Calculated properties

holmium phosphate (I4_1/amd, no. 141)
functional: revTPSS
ΔE_f: -3.07 eV atom⁻¹
lab value: formation enthalpy -1972 kJ/mol (powder, 298.15 K, oxide-melt solution calorimetry)

bismuthinite (bismuth sulfide)
functional: r2SCAN0
ΔE_f: -0.39 eV atom⁻¹
lab value: formation enthalpy -143.1 kJ/mol (298 K, tabulated standard enthalpy of formation)

Ru3Sn7 (Im-3m)
functional: r²SCAN
ΔE_f: -0.16 eV atom⁻¹

BaLa2ZnO5 (I4/mcm)
functional: revPBE
ΔE_f: -2.64 eV atom⁻¹

AlNdGe (I4_1md, no. 109)
functional: r2SCAN+rVV10
ΔE_f: -0.80 eV atom⁻¹

hexagonal Pd2Ge (P-62m)
functional: r2SCAN0
ΔE_f: -0.69 eV atom⁻¹

C15 Mo2Zr (Fd-3m, no. 227)
functional: B3LYP
ΔE_f: -0.16 eV atom⁻¹
lab value: formation enthalpy -17.4 kJ/mol (powder, high-temperature direct synthesis calorimetry)

ceria (CeO2) (Fm-3m, no. 225)
functional: revTPSS
ΔE_f: -3.45 eV atom⁻¹
lab value: formation enthalpy -1089 kJ/mol (fluorite, 298 K)

B2 AuSc
functional: HSE
ΔE_f: -0.82 eV atom⁻¹
lab value: formation enthalpy -152 kJ/mol

C11b CuHf2
functional: RPBE
ΔE_f: -0.16 eV atom⁻¹

CuAl2-type iron digermanide
functional: revPBE
ΔE_f: -0.04 eV atom⁻¹

bismuth telluroiodide (P3m1, no. 156)
functional: r2SCAN+rVV10
ΔE_f: -0.41 eV atom⁻¹
lab value: formation enthalpy -82.58 kJ/mol, or -0.2853 eV/atom (298 K, EMF data of Aliev and Babanly 2008)